At the HSE level, C7H4Cl2N4 (P21/c, #14) shows a theoretical band gap of 4.04 eV.
At the r²SCAN level, BaPdScS3 (Cmcm, #63) shows a theoretical band gap of 0.00 eV.
According to HSE, K2ZrV2O8 (P-3) has a theoretical band gap of 5.03 eV.
At the HSE level, CsMoO3(IO3) (Pna21) shows a theoretical band gap of 3.79 eV. In the lab, it shows a band gap of 3.1 eV (approximate).
According to r²SCAN, NbSi (P212121, #19) has a theoretical band gap of 0.00 eV.
According to HSE, strontium hexafluorozirconate (SrZrF6) (Cmme, #67) has a theoretical band gap of 8.72 eV.
According to HSE, CdMnPa2O8 (C2) has a theoretical band gap of 3.03 eV.
At the r²SCAN level, Zr5TiIn6 (Immm, #71) shows a theoretical band gap of 0.00 eV.
At the HSE level, CoRh2Ir (Cm) shows a theoretical band gap of 0.00 eV.
According to HSE, NaBaSeF (P4/nmm, #129) has a theoretical band gap of 3.85 eV.
At the HSE level, In5Br4Cl (R-3m, #166) shows a theoretical band gap of 1.56 eV.
At the HSE level, Tl2CdSiSe4 (I-42m) shows a theoretical band gap of 1.26 eV.
At the GW (G0W0 from r2SCAN) level, Sr3Sc4O9 (R3, #146) shows a theoretical band gap of 5.55 eV.
At the HSE level, caustic soda (NaOH) (Pbcm, #57) shows a theoretical band gap of 5.38 eV.
According to HSE, Na2In2B2P4O16(OH)2 (P21/c, #14) has a theoretical band gap of 6.39 eV.
According to GW (G0W0 from r2SCAN), Bi2Ge3Te6 (R-3m, #166) has a theoretical band gap of 0.92 eV. Measurements on it find a band gap of 0.24 eV (0 K, intrinsic conductivity against temperature).